First-principles data

1. Y2ScNiCu2Al3 (space group Amm2), neutral Sc-on-Y antisite, 36-atom cell: r2SCAN+rVV10+SOC average DOS within approximately ±0.4 eV of the Fermi level 0.672 states/eV per atom
2. Rb2CdFCl3 (space group Immm): PET-MAD-S 1.6 (machine-learned potential) enthalpy of formation -2.1 eV per atom
3. ZrS3, substitutional Cl on the S site (Cl_S) (3-fold site) in a sheet, 8.33% Cl doping: DFT-HSE06 (remark: doubtful: a missing or small moment may come from starting with too little spin, or none) theoretical largest energy gap near the Fermi level 0.693 eV, theoretical gap between the highest occupied and lowest unoccupied levels 0.000 eV, net spin magnetization integrated over the cell 0.000 Bohr magnetons, largest local magnetic moment (spin contribution) 0.000 Bohr magnetons
4. TaMo8 (space group I4/mmm), (110) surface, 13.3 Å thick: DFT-PBEsol work function 4.6 eV
5. Sr2MnO3Cl (space group P4/nmm), (100) surface, 3.9 Å thick: r2SCAN+rVV10 electron affinity χ 4.0 eV
6. stannite Cu2HgSnSe4, substitutional Bi on the Se site (Bi_Se), substituted fraction x = 1/16: DFT-HSE06 theoretical gap between the highest occupied and lowest unoccupied levels 0.000 eV
7. La8AgSn2 (space group C2/m), (010) surface, 8.0 Å film: DFT-r2SCAN surface energy per unit area 0.8 J/m^2
8. Mg6Ir (space group Cmcm), substitutional In on the Mg site (In_Mg) (next to 1 Ir and 8 Mg), substituted fraction x = 1/36: DFT-PBEsol average DOS within approximately ±0.4 eV of the Fermi level 0.448 states/eV per atom
9. NbIrIn (space group P-62m), (10-10) surface, 6.7 Å thick: DFT-HSE06 average DOS within approximately ±0.2 eV of the Fermi level 0.571 states/eV per atom
10. SrMgIrGe2 (space group I-4m2), substitutional Pb on the Ge site (Pb_Ge), substituted fraction x = 1/10: DFT-HSE06 substitution energy E_sub 0.9 eV
11. Li4NbFe3O12 (space group P2), neutral Fe vacancy (site 2 of 3), 40-atom cell: PBEsol+DMFT (remark: not the ground state) long-time d-shell moment in the paramagnet (maximum over sites) 2.758 Bohr magnetons, maximum equal-time d-shell moment 3.043 Bohr magnetons
12. NbW5Ga2 (space group P-4m2): LAK average DOS within approximately ±0.4 eV of the Fermi level 0.298 states/eV per atom
13. Ti2AgAl3 (space group P3m1), Mn substituting for Ti (site 2 of 2), 1 in 8: HSE12s (remark: doubtful: the cells may be in different spin or electronic states, so their differences needn't come from the stated change) average DOS within approximately ±0.4 eV of the Fermi level 0.397 states/eV per atom
14. Ag3Te2 (space group P-42_1m), (001) surface, 10.2 Å thick: DFT-r2SCAN work function 5.2 eV
15. Pd2Si (space group P31m), substitutional Ni on the Pd site (Ni_Pd) (4-fold site), substituted fraction x = 1/18: DFT (LDA) (remark: doubtful: it includes the strain energy of another functional's geometry) substitution energy E_sub 0.2 eV
16. BaAuIn3 (space group I4mm), neutral Au on the In site (Au_In) (5-fold site), supercell size: 25 atoms: r2SCAN+SOC average DOS within approximately ±0.4 eV of the Fermi level 0.432 states/eV per atom
17. Ag5Se (space group P-62m), (10-10) surface, 17.5 Å thick: DFT-r2SCAN average DOS within approximately ±0.2 eV of the Fermi level 0.244 states/eV per atom
18. Mn3P (space group Cmcm): PET-OMat-S (machine-learned potential) (remark: not the ground state) enthalpy of formation -0.4 eV per atom
19. CuMn2GeO6 (space group R3): PET-OMat-S (machine-learned potential) elastic constant C44 23.13 GPa, maximum zone-centre phonon frequency ω_max of the modelled cell 598.1 cm^-1, νH 0.381, longitudinal sound speed in the polycrystalline material 5.978 km/s, aggregate shear-wave velocity VS 2.619 km/s, Debye temperature derived from elastic moduli 402.4 K
20. Sc5Ru4In (space group P4/mmm), (101) surface, 6.3 Å thick: HISS theoretical band-gap energy 0.0 eV
21. Zr3VN4 (space group Pm-3m): DFT-r2SCAN (remark: not the ground state) theoretical band-gap energy 0.0 eV
22. SrRuCoO6 (space group P312), neutral Ru interstitial, 27-atom cell: DFT-r2SCAN net spin magnetization integrated over the cell 2.916 Bohr magnetons, largest local magnetic moment (spin contribution) 1.706 Bohr magnetons
23. WMoPtAl9 (space group P312), neutral vacant Al site (Va_Al) (site 2 of 4), 36 atoms per supercell, pure elements as reference: SevenNet-l3i5 (machine-learned potential) formation enthalpy 1.4 eV
24. BaPtBi (space group P-6m2), substitutional Cs on the Ba site (Cs_Ba), substituted fraction x = 1/8: DFT-r2SCAN cell length a 4.715 Å, lattice constant c 4.964 Å, mean distance between the dopant and its 12 nearest neighbours 3.792 Å, relative change in volume per atom 1.568 %
25. ScNbO4 (space group C2/c), (010) surface, 5.2 Å thick: HISS (remark: doubtful: the cells may differ in a second way, such as a distortion that only some of them made, so their differences needn't come from the stated change) electron affinity χ 2.2 eV
26. PtB (space group R-3m), Ni substituting for Pt, 1 in 14: DFT-PBEsol substitution energy E_sub 0.2 eV
27. HfSnTe4 (space group P3m1), I substituting for Te (site 3 of 4), 1 in 16: HSE06+D3(BJ) average DOS within approximately ±0.4 eV of the Fermi level 0.237 states/eV per atom
28. Li2OsCl6 (space group R-3), 2D form, 2L: DFT-HSE06 largest local magnetic moment (spin contribution) 1.423 Bohr magnetons
29. LaCe2Fe3Ge9 (space group Fmm2): vdW-DF2 theoretical band-gap energy 0.0 eV
30. Tl2HSBr, slab model of the (100) surface, around 12 Å in thickness, indices relative to the ordered structure's axes, outermost Tl exchanged for In: DFT-HSE06 theoretical band-gap energy 2.3 eV
31. Zr2GaN (space group R3m), (11-20) surface, 6.4 Å thick: DFT (LDA) theoretical band-gap energy 0.0 eV
32. CsMnF4 (space group P4/n): DFT-HSE06 theoretical largest energy gap near the Fermi level 4.061 eV, theoretical gap between the highest occupied and lowest unoccupied levels 4.061 eV, largest local magnetic moment (spin contribution) 3.455 Bohr magnetons; vs experimental value: ordered moment = 4 μB (for Mn, 2.2 K, neutron powder diffraction)